DFT results

[r2SCAN+D3(BJ)] Hf2Se8TaTi in C2/m, no. 12, point defect Sb_Se (next to 1 Hf and 2 Ta), 1 of 24 replaced: lattice parameter along the a axis = 13.92 angstrom, lattice constant b = 3.636 angstrom, unit-cell parameter c = 12.63 angstrom, doped-site bond distance d_avg, averaged over the 3 nearest neighbours = 2.811 angstrom, relative change in volume per atom = 0.702 %
[PBEsol] wolframite-type scandium tantalate in P2/c, no. 13, point defect Gd_Sc, 1 of 4 replaced: lattice parameter along the a axis = 4.882 angstrom, lattice constant b = 5.674 angstrom, unit-cell parameter c = 5.148 angstrom, doped-site bond distance d_avg, averaged over the 6 nearest neighbours = 2.263 angstrom, relative change in volume per atom = 2.850 %
[r2SCAN] powellite (calcium molybdate), point defect N_O, 6.25% N substitution: lattice parameter along the a axis = 5.244 angstrom, unit-cell parameter c = 11.45 angstrom, ⟨dNN⟩ at the dopant site = 1.838 angstrom, relative change in volume per atom = 0.810 %
[r2SCAN] half-Heusler RuSbZr: lattice parameter along the a axis = 6.314 angstrom, density = 8.286 g cm⁻³, average nearest-neighbor distance ⟨dNN⟩ = 2.734 angstrom, minimum nearest-neighbour distance = 2.734 angstrom
[r2SCAN] InGaAlP3 in Pm, Sb substituting for Ga (site 1 of 2), 1 in 4: lattice parameter along the a axis = 7.003 angstrom, lattice constant b = 4.018 angstrom, unit-cell parameter c = 9.711 angstrom, doped-site bond distance d_avg, averaged over the 4 nearest neighbours = 2.648 angstrom, relative change in volume per atom = 3.206 %
[r2SCAN] ordered AgBS1.5Se0.5 in C2, no. 5, point defect Te_S (site 2 of 2), 1 of 12 replaced: lattice parameter along the a axis = 10.12 angstrom, lattice constant b = 5.582 angstrom, unit-cell parameter c = 5.685 angstrom, doped-site bond distance d_avg, averaged over the 2 nearest neighbours = 2.270 angstrom, relative change in volume per atom = 2.757 %
[r2SCAN] MgO3Zn2 in P-3m1, no. 164: lattice parameter along the a axis = 3.004 angstrom, unit-cell parameter c = 14.71 angstrom
[r2SCAN] IrPd3As8 in R-3, Sb substituting for As (next to 1 As and 3 Pd), 1 in 16: lattice parameter along the a axis = 8.545 angstrom, unit-cell parameter c = 10.47 angstrom, doped-site bond distance d_avg, averaged over the 4 nearest neighbours = 2.588 angstrom, relative change in volume per atom = 1.607 %
[r2SCAN] NiSiGe in P4/mmm: lattice parameter along the a axis = 3.906 angstrom, unit-cell parameter c = 11.14 angstrom, density = 6.229 g cm⁻³, average nearest-neighbor distance ⟨dNN⟩ = 2.372 angstrom, mean Ni–neighbor distance (8 nearest neighbors) = 2.401 angstrom
[r2SCAN] ordered Mg0.25Cd0.25Zn0.5Se in I-42m, no. 121, point defect P_Se, 1 of 16 replaced: lattice parameter along the a axis = 5.773 angstrom, unit-cell parameter c = 11.94 angstrom, doped-site bond distance d_avg, averaged over the 4 nearest neighbours = 2.427 angstrom, relative change in volume per atom = -0.736 %
[PBEsol] Cs2RbFeF6 in Fm-3m, Mn substituting for Fe, 1 in 4: lattice parameter along the a axis = 9.184 angstrom, doped-site bond distance d_avg, averaged over the 6 nearest neighbours = 1.929 angstrom, relative change in volume per atom = 0.005 %
[r2SCAN] CaIn4Zn in Cmcm, no. 63: lattice parameter along the a axis = 4.506 angstrom, lattice constant b = 17.46 angstrom, unit-cell parameter c = 7.485 angstrom, density = 6.369 g cm⁻³, average nearest-neighbor distance ⟨dNN⟩ = 2.912 angstrom, minimum nearest-neighbour distance = 2.744 angstrom
[r2SCAN] FFeO3Te in P21/c, no. 14 (remark: not the ground state): lattice parameter along the a axis = 5.127 angstrom, lattice constant b = 5.062 angstrom, unit-cell parameter c = 12.85 angstrom [experimental value: a = 5.067, b = 5.055 Å (single crystal, single-crystal X-ray diffraction, on the paper's own axes)]
[r2SCAN] wurtzite aluminum arsenide in P63mc, no. 186: lattice parameter along the a axis = 4.005 angstrom, unit-cell parameter c = 6.588 angstrom, density = 3.699 g cm⁻³, average nearest-neighbor distance ⟨dNN⟩ = 2.456 angstrom, mean As–neighbor distance (4 nearest neighbors) = 2.458 angstrom [experimental value: AlAs (F-43m): density 3.73 g/cm³ (300 K)]
[r2SCAN] Ta8VN9 in R3m, far pair: lattice parameter along the a axis = 8.757 angstrom, unit-cell parameter c = 17.16 angstrom, shortest V–V distance = 5.056 angstrom
[r2SCAN] In7GaSe5S3, sheet: lattice parameter along the a axis = 3.942 angstrom, lattice constant b = 13.66 angstrom, height difference Δz between the highest and lowest atoms = 5.456 angstrom
[r2SCAN] As7Ni12Yb2 in P-6, no. 174: lattice parameter along the a axis = 9.311 angstrom, unit-cell parameter c = 3.772 angstrom
[r2SCAN] Mg2O6ScTa in R3, no. 146, point defect Zr_Sc, 1 of 4 replaced: lattice parameter along the a axis = 5.214 angstrom, unit-cell parameter c = 14.08 angstrom, doped-site bond distance d_avg, averaged over the 6 nearest neighbours = 2.119 angstrom, relative change in volume per atom = 0.732 %
[r2SCAN] PbSnTi4 in Amm2, no. 38: lattice parameter along the a axis = 5.659 angstrom, lattice constant b = 4.772 angstrom, unit-cell parameter c = 8.265 angstrom, density = 7.699 g cm⁻³, average nearest-neighbor distance ⟨dNN⟩ = 2.765 angstrom, mean Pb–neighbor distance (11 nearest neighbors) = 2.961 angstrom
[PBEsol] platinum digermanide (PtGe2) in Pnnm, no. 58, point defect Zn_Pt, 1 of 8 replaced: lattice parameter along the a axis = 5.788 angstrom, lattice constant b = 6.223 angstrom, unit-cell parameter c = 2.915 angstrom, doped-site bond distance d_avg, averaged over the 6 nearest neighbours = 2.570 angstrom, relative change in volume per atom = 0.256 %
[r2SCAN] Ga2NTi3 in P4132, no. 213: lattice parameter along the a axis = 6.835 angstrom
[r2SCAN+D3(BJ)] ISiTe in C2/m, no. 12: lattice parameter along the a axis = 15.09 angstrom, lattice constant b = 3.912 angstrom, unit-cell parameter c = 8.014 angstrom, conventional unit-cell parameter β = 115.5 degrees
[PBEsol] Hf2ScTiZr4 in P4/mmm, no. 123: lattice parameter along the a axis = 4.407 angstrom, unit-cell parameter c = 8.807 angstrom
[r2SCAN] ordered WGe0.25Si1.75 in P4mm, no. 99, point defect As_Si (site 4 of 5), 1 of 28 replaced: lattice parameter along the a axis = 4.571 angstrom, unit-cell parameter c = 7.858 angstrom, doped-site bond distance d_avg, averaged over the 10 nearest neighbours = 2.672 angstrom, relative change in volume per atom = 0.476 %
[r2SCAN] CuPd3Se6 in R3, no. 146, point defect Cl_Se (site 1 of 2), 1 of 24 replaced: lattice parameter along the a axis = 6.431 angstrom, unit-cell parameter c = 16.80 angstrom, doped-site bond distance d_avg, averaged over the 4 nearest neighbours = 2.583 angstrom, relative change in volume per atom = 0.024 %
[r2SCAN] SbScSr in I4/mmm, no. 139, point defect Zr_Sc, 1 of 10 replaced: lattice parameter along the a axis = 4.642 angstrom, unit-cell parameter c = 16.87 angstrom, doped-site bond distance d_avg, averaged over the 8 nearest neighbours = 3.130 angstrom, relative change in volume per atom = -0.191 %
[HSE06] ordered Mg0.2Hg0.8S0.2Te0.8 in I-4m2, no. 119: lattice parameter along the a axis = 4.559 angstrom, unit-cell parameter c = 31.77 angstrom, density = 6.886 g cm⁻³, average nearest-neighbor distance ⟨dNN⟩ = 2.756 angstrom, minimum nearest-neighbour distance = 2.639 angstrom
[r2SCAN] Au4Si3Sr2Zn in C222, no. 21: lattice parameter along the a axis = 6.243 angstrom, lattice constant b = 6.265 angstrom, unit-cell parameter c = 10.28 angstrom
[PBEsol] BaMo3Te3, (0001)-oriented film, film thickness ~11 Å: lattice parameter along the a axis = 9.426 angstrom, average nearest-neighbor distance ⟨dNN⟩ = 2.791 angstrom, height difference Δz between the highest and lowest atoms = 9.410 angstrom
[r2SCAN] φ-AgIn2, point defect Bi_Ag, 1 of 8 replaced: lattice parameter along the a axis = 6.971 angstrom, unit-cell parameter c = 5.807 angstrom, doped-site bond distance d_avg, averaged over the 10 nearest neighbours = 3.148 angstrom, relative change in volume per atom = 4.778 %
[PBEsol] Y2Fe3Al in P63/mmc: lattice parameter along the a axis = 5.148 angstrom, unit-cell parameter c = 8.335 angstrom
[r2SCAN] MnFe3PdNi in Pm: lattice parameter along the a axis = 4.617 angstrom, lattice constant b = 2.633 angstrom, unit-cell parameter c = 6.344 angstrom